Computed values

We ran PBE+D3(BJ) on BiSbSe3 (R3m) and found that its elastic constant C44 is 29.71 GPa and its Poisson's ratio (Hill average) is 0.240.
When ordered KCl0.5Br0.5 (R-3m, no. 166) (biaxial ε_∥ = -2%, (0001) plane) is calculated with PBE0@PBE, the calculated band gap is 6.60 eV.
When TaNb2N3 (Amm2) is calculated with PBEsol, the calculated band gap is 0.00 eV.
We ran PBEsol on Na3In (I4/mmm, no. 139) (under 4 GPa pressure) and found that its change in volume is -16.51 %.
We ran PBE on Ga2BP2Sb (P3m1, no. 156) and found that its formation energy is 0.12 eV per atom.
When InLiO (P4/mmm, no. 123) is calculated with PBEsol+U (remark: doubtful), the density of states within about 0.4 eV of the Fermi level is 0.161 states/eV per atom.
We ran r2SCAN on InBi (R-3m) and found that its density of states within about 0.2 eV of the Fermi level is 0.560 states/eV per atom, its mean Fermi velocity is 11.65 10⁵ m/s and its energy relative to the F-43m structure is 217.3 meV/atom.
We ran LDA on SrCo2P2 (I4/mmm) (+1.6% uniaxial strain along [001], other dimensions held) and found that its density of states within about 0.2 eV of the Fermi level is 0.932 states/eV per atom and its largest spin moment on one atom is 0.003 μB.
When akimotoite (magnesium metasilicate) (R-3, no. 148) (biaxial ε_∥ = -1.5%, (0001) plane) is calculated with PBEsol, the volume is 8.6 Å³ per atom. In experiments on unstrained MgSiO3 (R-3), the volume is 8.75 Å³/atom (diffraction).
We ran PBE on PtPdSi2 (Pmn21, no. 31) (-4.5% axial strain in the [100] direction) and found that its density of states within about 0.2 eV of the Fermi level is 0.289 states/eV per atom, its energy relative to the unstrained cell is 9.058 meV/atom and its uniaxial stress, positive in tension is -4.056 GPa.
We ran PBE+D3(BJ) on GeSc2Se2Te2 (R-3m) (at 3 GPa) and found that its change in volume is -8.765 %.
When ordered Mg0.375Cd0.375Zn0.25S (C2/m, no. 12) (under 3 GPa pressure) is calculated with HSE06@PBE, the calculated smallest direct gap is 1.990 eV.